crystal; space group; system; theory; bulk modulus K [GPa]; measured
ScAlN2; P3m1; -; SevenNet-0 (machine-learned potential); 155; -
ScGe2NbO6; Amm2; -; MACE-MPA-0 (machine-learned potential); 77; -
Ga5NP3As; Cm; -; PET-OMat-S (machine-learned potential); 79; -
CsCl-type LiAg; -; -; MACE-MPA-0 (machine-learned potential); 40; -
B1 CsI; -; -; DFT (LDA); 14; CsI (CsCl structure, Pm-3m): bulk modulus = 12.9 GPa (298 K, from single-crystal elastic constants)
LuInGa2O6; P-3m1; -; SevenNet-l3i5 (machine-learned potential); 167; -
BiPSTe2; R3m; -; PBE+D3(BJ); 42; -
MgZnO2; Pmc21; -; SevenNet-l3i5 (machine-learned potential); 120; -
ordered SbP0.5As1.5Ga; Pm; -; DFT-PBEsol; 35; -
VTaO4; Cmmm; with the lattice vectors of CrTaO4; MACE-MPA-0 (machine-learned potential); 209; -
YGa2; P6/mmm; -; DFT-r2SCAN; 82; -
BiSbSe2Te; R3m; -; PBE+D3(BJ); 40; BiSbSe2Te (alloy, R-3m): bulk modulus = 46.5 GPa (high-pressure X-ray diffraction)